DFT results

Compound, Symmetry, Case, Functional, Remark, Result, experimental value
rhombohedral Al₃Ga₂NAs₄, "R3m, #160", -, PBE0-1/3, -, computed E_gap 1.3 eV, -
monoclinic V₂MgP₂O₁₀, "C2/m, #12", +1% strain applied along the [010] axis, PET-OMat-S (machine-learned potential), -, "E_strain 0.931 meV atom⁻¹; σ (uniaxial, tension positive) 2.385 GPa", -
orthorhombic Rh₂TaB₄, "Immm, #71", -, DFT-r2SCAN, -, θ_D from the mean sound velocity 622.0 K, -
orthorhombic Pt₃TcO₆, "Cmmm, #65", -, AM05, doubtful: the result may owe much to the strain of another method's geometry, "near-Fermi-level density of states (DOS, window half-width ≈ 0.2 eV) 0.426 states/eV per atom", -
hcp Ni, P63/mmc, -, WC, -, "near-Fermi-level density of states (DOS, window half-width ≈ 0.2 eV) 1.988 states/eV per atom; spin polarization P close to the Fermi level -82.79 %; highest spin magnetic moment among all atomic sites 0.632 μB", "Ni (Fm-3m): ordered moment = 0.6 μB (for Ni, reduced to saturation at 0 K)"
tetragonal Bi₂Ca₅O₂, "P4/mmm, #123", -, DFT-PBEsol, -, volume per atom 24 Å^3/atom, -
SnZrSe4, C2/m, -, r2SCAN+rVV10, -, reflectivity R(λ = 589 nm) 30.72 %; refractive index at 589 nm 2.988; optical constant k at λ = 589 nm 1.162; refractive index at 193 nm 1.777; optical constant k at λ = 193 nm 2.480, -
monoclinic C₂₆H₁₀F₄S₄, "P2₁/c, #14", 1 GPa, PET-MAD-S 1.6+D3(BJ) (machine-learned potential), -, volume per atom 11 Å^3/atom, "C26H10F4S4 (P21/c) at ambient pressure: volume = 11.46 Å³/atom (113 K, diffraction)"